Compound & Space group & System & Method & Result & measured \\
\hline
dolomite-type SrMg(CO3)2 & - & - & r²SCAN & density 3.36 g/cm³; energy above competing phases 10 meV/atom; cohesive energy 5.91 eV/atom & - \\
Mg4Rh7P6 & #229 & - & PBE & net magnetic moment 0.00 μB per atom & - \\
CrBr2F2 & #65 & - & r2SCAN+rVV10 & formation energy -1.84 eV per atom & - \\
4H-Ge & P63/mmc & - & r²SCAN & formation energy 0.01 eV per atom & - \\
Cu(IO3)2 & P21 & - & r2SCAN+rVV10 & density 5.43 g/cm³; energy above competing phases -51 meV/atom; cohesive energy 3.13 eV/atom & density = 5.275 g/cm³ (α, monoclinic) \\
Li2GeF6 & P42/mnm & - & r2SCAN+rVV10 & density 3.73 g/cm³; energy above competing phases -78 meV/atom; cohesive energy 4.41 eV/atom & - \\
Te3S9 & #146 & - & r2SCAN+rVV10 & mass that the first step takes up as O2 25.0 % & - \\
Na2CdSe2 & P3m1 & - & r²SCAN & electronic permittivity by r2SCAN 5.33 & - \\
Cs2LiInF6 & #225 & - & r²SCAN & volume 16.4 Å³ per atom & - \\
LiMn2CuP2 & #115 & transition: Néel & r2SCAN fit to orders, Monte Carlo & Néel temperature by the fit to orders 773 K & - \\
scheelite-type KOsO4 & - & - & HSE06 & calculated least direct gap 1.63 eV; density 4.55 g/cm³ & - \\
Ba3NiO4 & #167 & - & r2SCAN+U & density 6.02 g/cm³ & - \\
KNbF5 & #15 & - & r²SCAN & volume 19.3 Å³ per atom & - \\
ReNBr3 & #2 & - & r2SCAN+rVV10 & formation energy -0.32 eV per atom & - \\
Fe2GaCrO6 & #7 & - & r2SCAN+U & formation energy -1.97 eV per atom & - \\
NaLiCl2 & #141 & - & r2SCAN0 & net magnetic moment 0.00 μB per atom & - \\
MgWSi2 & #123 & - & r²SCAN & net magnetic moment 0.00 μB per atom & - \\
SrSi2 (strontium disilicide) & #164 & ISPIN = 1 & r²SCAN & volume 23.5 Å³ per atom & SrSi2 (P4332): volume = 23.26 Å³/atom (diffraction) \\
Ni2Mn3O8 & R-3m & - & HSE06 & band gap by HSE06 3.13 eV & - \\
DyPtIn & #189 & - & PBE & formation energy -1.00 eV per atom & - \\
Rb4(O2)3 (rubidium sesquioxide) & #161 & - & r²SCAN & calculated band gap 0.00 eV & - \\
Y(SeH)Se & #11 & - & the RPA on the volume (on PBEsol's orbitals) & volume by the RPA 21.46 Å³ per atom & - \\
GeSiH2 & #198 & - & r²SCAN & volume 15.8 Å³ per atom & - \\
NbMoC2 & #194 & - & PBE & net magnetic moment 0.00 μB per atom & - \\